According to r2SCAN, the barium manganese thorium oxide BaMn2ThO6 (P4/mmm) has a net magnetic moment μ of 0.80 μ_B/atom.

According to r2SCAN, the lithium nitride Li3N4 (I4/mmm) has a net magnetic moment μ of 0.00 μ_B/atom.

At the r2SCAN+rVV10 level, TaOF3 (Immm) shows a net magnetic moment μ of 0.00 μ_B/atom.

According to PBE, the niobium nitride Nb2N3 (Pnma) has a net magnetic moment μ of 0.00 μ_B/atom.

At the r2SCAN level, intermetallic NbFeGa (P-62m) (remark: the magnetic order is undecided) shows a net magnetic moment μ of 0.22 μ_B/atom.

According to PBE, Ba2LaTaO6 (C2/m) has a net magnetic moment μ of 0.00 μ_B/atom.

According to r2SCAN, the manganese iron sulfide MnFeS2 (Pmc21) has a net magnetic moment μ of 0.25 μ_B/atom.

According to PBE, the yttrium palladium oxide YPd2O4 (I41/a) has a net magnetic moment μ of 0.00 μ_B/atom.

At the r2SCAN level, the scandium nickel iridium silicide ScNiIrSi3 (I4/mmm) shows a net magnetic moment μ of 0.00 μ_B/atom.

According to r2SCAN, KMnF5 (P4/mmm) has a net magnetic moment μ of 0.00 μ_B/atom.

According to r2SCAN, the cobalt ruthenium phosphide CoRuP (P4/nmm) has a net magnetic moment μ of 0.62 μ_B/atom.

At the r2SCAN+rVV10 level, the cesium potassium vanadium chloride CsKV2Cl6 (Pmmn) shows a net magnetic moment μ of 0.00 μ_B/atom.

At the r2SCAN level, the radium yttrium manganese oxide RaYMn2O6 (Pmc21) shows a net magnetic moment μ of 0.70 μ_B/atom.

At the r2SCAN+U level, Cs2NiPdCl6 (Fm-3m) shows a net magnetic moment μ of 0.00 μ_B/atom.

According to PBE, the barium magnesium titanium oxide BaMgTiO4 (Cc) has a net magnetic moment μ of 0.00 μ_B/atom.

According to r2SCAN+U, Fe2TeF4 (I4/mmm) has a net magnetic moment μ of 0.00 μ_B/atom.

According to r2SCAN+rVV10, Ag3PS4 (Pmn21) has a net magnetic moment μ of 0.00 μ_B/atom.

According to r2SCAN, the lithium tin silicide Li8SnSi (C2/m) has a net magnetic moment μ of 0.00 μ_B/atom.

At the r2SCAN+rVV10 level, the manganese antimonide Mn7Sb8 (P-3m1) shows a net magnetic moment μ of 1.62 μ_B/atom.

At the r2SCAN+U level, the lithium iron fluoride Li2FeF6 (P42/mnm) shows a net magnetic moment μ of 0.00 μ_B/atom.

At the HSE06 level, TlYTe2 (R-3m) shows a net magnetic moment μ of 0.00 μ_B/atom.

At the PBE level, low-temperature orthorhombic La2CuO4 shows a net magnetic moment μ of 0.00 μ_B/atom.

At the r2SCAN+rVV10 level, the thorium chloride ThCl4 (I41/amd) shows a net magnetic moment μ of 0.00 μ_B/atom.

At the r2SCAN level, the iron cobalt phosphide Fe5Co2P (Cmcm) shows a net magnetic moment μ of 2.10 μ_B/atom.

At the r2SCAN+rVV10 level, RbNbO3 (P4bm) shows a net magnetic moment μ of 0.00 μ_B/atom.

According to r2SCAN, Pa2IrAs (R-3m) has a net magnetic moment μ of 0.00 μ_B/atom.

At the r2SCAN level, K2NaAlF6 (Fm-3m) shows a net magnetic moment μ of 0.00 μ_B/atom.

At the r2SCAN level, Ge4P3H7 (R3) shows a net magnetic moment μ of 0.00 μ_B/atom.

At the PBE level, NaEu3O2F3 (R3m) shows a net magnetic moment μ of 2.33 μ_B/atom.

According to PBE, the gadolinium tantalum tungsten boride GdTaWB6 (P6mm) has a net magnetic moment μ of 0.76 μ_B/atom.

At the r2SCAN level, the iron cobalt palladium nitride FeCo2PdN (P4/mmm) shows a net magnetic moment μ of 1.33 μ_B/atom.

According to r2SCAN, NiAs-type MnSb (P63/mmc) has a net magnetic moment μ of 1.86 μ_B/atom. When it is measured, the saturation moment per atom is 1.75 μB.